DFT results

r2SCAN+rVV10 predicts that VTiTe4 (space group C2/m) has a titanium electric field gradient (Vzz) of -2.99 ×10²¹ V/m², an EFG asymmetry parameter η at the Ti site of 0.38, a magnitude of the Ti quadrupole coupling constant of 17.8 MHz, a position of the highest-frequency peak in the titanium NQR spectrum of 3.76 MHz, a vanadium electric field gradient (Vzz) of 3.31 ×10²¹ V/m² and an EFG asymmetry parameter η at the V site of 0.76.
r2SCAN+U+rVV10 gives Cu5MoCl12 (space group C2/m) a shortest Cu–Cl distance of 2.30 Å and a shortest Mo–Cl distance of 2.45 Å.
r2SCAN+rVV10 shifted to the HSE06 gap gives TcAgCl4 (space group P-1) a calculated optical absorption onset relative to Eg of 0.03 eV, a direct absorption onset at α = 10 μm⁻¹ of 2.71 eV, an absorption coefficient at 589 nm from direct transitions of 0.00 per μm and a photovoltaic efficiency limit of a 0.5 μm film from direct optical transitions of 10.1 %.
r2SCAN+U gives RuGaMnO6 (space group P42nm) an electron occupation of the 3d subshell per manganese atom of 4.8, an occupied Mn 3d band center relative to the Fermi level of -4.65 eV, an electron occupation of the 4s subshell per gallium atom of 0.5, an occupied Ga 4s band center relative to the Fermi level of -6.80 eV, an electron occupation of the 4p subshell per gallium atom of 0.7 and an occupied Ga 4p band center relative to the Fermi level of -4.99 eV.
r2SCAN gives AgNiCa (space group Imma) a Ni–Ni nearest-neighbor distance of 2.65 Å, a shortest Ni–Ag distance of 2.67 Å and a shortest Ca–Ni distance of 3.01 Å.
r2SCAN gives Ta5Ge3 (space group I4/mcm) an imaginary part of the interband dielectric function at 3 eV of 14 and an imaginary part of the interband dielectric function at 5 eV of 14.
GW (G0W0 from r2SCAN) predicts that TiHf2O6 (space group P42/mnm) has a calculated band-gap energy of 4.62 eV.
r2SCAN predicts that Sc4MgAu5 (space group P4/mmm) has an unscreened plasma frequency of 5.22 eV, a root-mean-square Fermi velocity of 5.98 ×10⁵ m/s, a product of resistivity and mean free path of 11.6 ×10⁻¹⁶ Ω m², a smallest principal plasma frequency of 4.82 eV, an ωp,max of 5.41 eV and a ρ × λ (best axis) of 10.6 ×10⁻¹⁶ Ω m².
r2SCAN predicts that Ti6O2N (space group Pnnm) has a magnitude of the N quadrupole coupling constant of 0.162 MHz and a position of the highest-frequency peak in the nitrogen NQR spectrum of 0.157 MHz.
HSE06 predicts that GaNa3H6 (space group Cmc21) has a calculated band-gap energy of 3.52 eV.
r2SCAN gives Ir3SrBa2O12 (space group Cm) an avg. Bader vol. (Ba) of 24.6 Å3, an avg. Bader vol. (Sr) of 15.8 Å3, an avg. Bader vol. (Ir) of 10.8 Å3 and an avg. Bader vol. (O) of 12.6 Å3.
HSE06 gives NiSr2F8 (space group C2/m) a calculated band-gap energy of 3.14 eV.
r2SCAN+rVV10 predicts that C13H12FNO4 (space group P-1) has a shortest H–N distance of 1.02 Å, a shortest C–H distance of 1.08 Å, a shortest C–O distance of 1.22 Å, a shortest C–F distance of 1.35 Å and a C–C nearest-neighbor distance of 1.38 Å.
r2SCAN gives Ga5Ba2Ge3 (space group Ibam) a spectral position of the reflectivity minimum of 650 nm and a reflectivity at the dip wavelength of 51 %.
r2SCAN predicts that ZrMg2Sc (space group P4/mmm) has a volume per atom of 22.5 A^3/atom.
HSE06 predicts that CuPtWO6 (space group Pc) has a largest sphere-integrated Cu moment magnitude of 0.77 μ_B.
r2SCAN gives InLaO3 (space group P63cm) a rate of change of the band gap with pressure of 24.5 meV/GPa, a calculated derivative of the band gap with respect to ln V of -3.43 eV, a calculated aV (lowest direct gap) of -3.51 eV and an incompressibility K of 140 GPa.
r2SCAN+rVV10 gives Hg2CsBr5 (space group P21/m) an E_f of -0.95 eV atom⁻¹.
r2SCAN predicts that CaRh2PdB (space group P4/mmm) has a volume-specific absorption cross-section σ_abs/V of a small sphere in H₂O (400–700 nm) of 14 μm²/μm³ and a volume-specific absorption cross-section σ_abs/V of a small sphere in H₂O (700–1350 nm) of 4.2 μm²/μm³.
r2SCAN+rVV10 gives C2H5Cd2N5O8S2 (space group P-1) an energy above the ground-state hull of 81 meV/atom, a cohesive energy per atom of 4.33 eV atom⁻¹ and a density ρ of 3.45 g/cm³.
When CdKGeAs2 (P-1) is measured, the volume is 26.13 Å³/atom (173 K, diffraction). r2SCAN+rVV10 gives CdKGeAs2 (space group P-1) a volume per atom of 25.9 A^3/atom.
r2SCAN predicts that RhInCa2O6 (space group P21/c) has an electron occupation of the 2p subshell per oxygen atom of 5.0 and an occupied O 2p band center relative to the valence band maximum of -2.80 eV.
r2SCAN gives Sn11Y5 (space group Immm) an unscreened free-carrier plasma energy ħω_p of 4.12 eV, a lowest bare plasma energy over all polarisations of 2.51 eV, a lowest plasmon energy of 13.99 eV, a Q_LSP (−ε′/ε″) at 633 nm of 0.36, a solar absorptance αs (opaque) of 34 % and a VLT (10 nm film) of 21 %.
r2SCAN+rVV10 gives In2UI4Cl2 (space group C2/m) an avg. Bader vol. (In) of 34.6 Å3, an avg. Bader vol. (U) of 20.6 Å3, an avg. Bader vol. (I) of 46.5 Å3 and an avg. Bader vol. (Cl) of 31.4 Å3.